First-principles data

monoclinic Co1 K2 Pt2 S4 (#12) was studied in r²SCAN, where its modulus of elasticity in shear equals 10 GPa and its Young modulus equals 27 GPa. monoclinic O6 Pb1 Ti2 (#12) was studied in HSE, where its calculated band gap Eg equals 2.27 eV. monoclinic LaNbO4 (lanthanum niobate) (#13) was studied in r²SCAN, where its heat of formation equals -3.42 eV per atom. MgPtBi (F-43m) was studied in r²SCAN, where its modulus of elasticity in shear equals 31.8 GPa and its Young modulus equals 85.5 GPa. tetragonal Be2 C9 Si8 (#115) was studied in r²SCAN, where its modulus of elasticity in shear equals 207 GPa and its Young modulus equals 475 GPa. Within r2SCANh, InGa4Al5Sb8As2 (P2) is found to have a net spin moment of 0.00 μ_B/atom. orthorhombic N3 Nd1 W1 (#33) was studied in r2SCANh (remark: 4f moments left out), where its net spin moment equals 0.00 μ_B/atom. Within r²SCAN, U2Re2C3 (C2/m) is found to have a heat of formation of -0.29 eV per atom. cubic Ag1 Te3 (#229) was studied in r2SCAN+rVV10, where its unscreened plasma frequency along a equals 6.58 eV, its b-axis plasma energy ħω_p equals 6.58 eV, its plasma energy along the c direction equals 6.58 eV and its maximum directional plasma frequency ωp,max equals 6.58 eV. Measurements on CuBS2 (I-42d) find a band gap of 3.61 eV (powder, UV-Vis diffuse reflectance). CuBS2 (R3c) was studied in DD-RSH-CAM with spin-orbit coupling, where its calculated band gap Eg equals 2.99 eV. Within r2SCAN+rVV10, monoclinic Cl8 Hf1 Zr1 (#3) is found to have a bulk modulus K of 13 GPa. Within HSE, AgCu2TaSe4 (P-42m) (wavelength: 193) is found to have a n(193 nm, HSE06) of 1.88 and a Δn at 193 nm (HSE06 bands) of 0.159. Within GGA-PBEsol, TiMo2C2 (P-3m1) is found to have a net spin moment of 0.00 μ_B/atom. the (210) orthorhombic Hg1 Pt2 Sb1 surface (#57) was studied in r²SCAN, where its electron work function equals 4.71 eV. orthorhombic IrO2 (iridium oxide) (#60) was studied in GGA-PBEsol, where its electrical resistivity due to phonon scattering at 300 K along the least resistive direction, with spin-orbit interaction equals 35.16 uOhm cm, its electrical resistivity anisotropy ratio (max/min) including spin-orbit coupling equals 6.98, its phonon-limited resistivity at 77 K from the Ziman formula, including spin-orbit coupling equals 4.21 uOhm cm, its phonon-limited TCR at 300 K with SOC equals 0.499 % per K, its Drude scattering time τ at 300 K (with SOC) equals 22.9 fs and its unscreened plasma energy ħω_p (PBEsol, spin-orbit interaction included) equals 1.81 eV. Within r²SCAN, ZnCo2O4 (Fd-3m) (temperature: 300, grain: 1000) is found to have a κL,c(300 K) from DFT (r2SCAN) + phonon BTE of 57.68 W m⁻¹ K⁻¹. tetragonal Al2 Ga1 Mo1 Nb4 (#140) was studied in r²SCAN, where its volume per atom equals 16.7 Å³/atom. Within r²SCAN, monoclinic Fe3 Gd2 Ni7 (#10) is found to have a heat of formation of -0.23 eV per atom. Within r2SCAN+rVV10, orthorhombic Mo1 S4 W1 (#51) is found to have a volume per atom of 18.1 Å³/atom. tetragonal Co3 Ni4 Zn1 (#139) was studied in r²SCAN, where its volume per atom equals 10.9 Å³/atom. triclinic Se4 Te2 (#2) was studied in HSE, where its calculated band gap Eg equals 1.26 eV. rhombohedral Pt3 S2 (#166) was studied in vdW-DF-cx, where its density equals 10.59 g/cc, its formation energy with respect to competing phases equals 546 meV per atom and its electronic DOS g(EF) equals 0.65 per eV per atom. Within r²SCAN, orthorhombic Hf1 O4 Sn1 (#47) is found to have a calculated band gap Eg of 2.75 eV. Within ensemble Monte Carlo (on r2SCAN's valleys corrected by HSE06), tetragonal Ag1 In1 Se4 Si1 (#82) (bands: hse06, direction: fastest, kelvin: 300, field: 100, length: 50) is found to have a peak drift velocity vp of electrons of 1.35 10⁷ cm/s, a field E at which electron vd reaches 90% of v_max of 25 kV/cm, a field strength at which the electron drift velocity vd peaks of 35 kV/cm, an electron velocity roll-off from the peak field Ep to 2E_p of 20 %, an electron vd (100 kV/cm) of 0.95 10⁷ cm/s and an average carrier energy for electrons under a 100 kV/cm applied field of 0.431 eV. Within r2SCANh, rhombohedral Be1 S4 Zn3 (#160) (remark: without LO-TO splitting) is found to have a highest-frequency Γ mode without LO–TO splitting of 601 cm⁻¹. Within HSE, rhombohedral Al5 C4 O1 Sc1 (#160) is found to have a HSE06 conduction-band complexity factor of 4, a HSE06 electron effective mass along the lightest direction of 0.32 m_e, a me* (HSE06, heaviest direction) of 1.07 m_e, a minimum vertical separation between the two lowest conduction bands near the CBM (HSE06) of 0.59 eV, an assured HSE06 conduction-band complexity factor of 4 and an assured m*_DOS,e (HSE06) of 1.04 m_e. Al6TeO12 (P-31c) (temperature: 300) was studied in Boltzmann equation in r2SCAN, where its average lattice thermal conductivity at 300 K from the Boltzmann transport equation with r2SCAN equals 19.17 W m⁻¹ K⁻¹, its lattice thermal conductivity along the least conductive direction at 300 K (r2SCAN) equals 19.1 W m⁻¹ K⁻¹, its κL anisotropy (max/min) at 300 K from the r²SCAN phonon BTE equals 1.02, its mean fractional phonon linewidth at T = 300 K from r²SCAN Boltzmann transport calculations equals 0.70 % and its Wigner coherence term as a fraction of the total lattice thermal conductivity at 300 K (r2SCAN, Boltzmann transport) equals 4.50 %. chalcopyrite MgSnAs2 (temperature: 300) was studied in Boltzmann equation in r2SCAN+rVV10, where its r²SCAN+rVV10 κl,avg at T = 300 K equals 13.1 W m⁻¹ K⁻¹, its κ_lat along the lowest-conductivity axis (T = 300 K, BTE, r²SCAN) equals 12.89 W m⁻¹ K⁻¹, its κL anisotropy (max/min) at 300 K from the r²SCAN phonon BTE equals 1.05, its mean fractional phonon linewidth at T = 300 K from r²SCAN Boltzmann transport calculations equals 0.77 % and its Wigner coherence term as a fraction of the total lattice thermal conductivity at 300 K (r2SCAN, Boltzmann transport) equals 0.93 %. Within r²SCAN, α-quartz GeO2 (P3121) is found to have a lattice contribution to the thermal conductivity at 300 K, maximized over direction (Boltzmann equation, r2SCAN functional) of 10.60 W m⁻¹ K⁻¹. triclinic As1 In3 Se4 Zn1 (#1) was studied in r2SCAN+rVV10, where its modulus of elasticity in shear equals 20 GPa and its Young modulus equals 51 GPa. Within r²SCAN, the (0001) trigonal Be1 C6 Si6 surface (#164) is found to have a surface energy of 3.26 J/m². Within HSE06 with spin-orbit coupling where it matters, averaged at 300 K, over all directions, tetragonal thallium fluoride (#129) is found to have a HSE06 mean hole effective mass mh* of 1.41 m_e.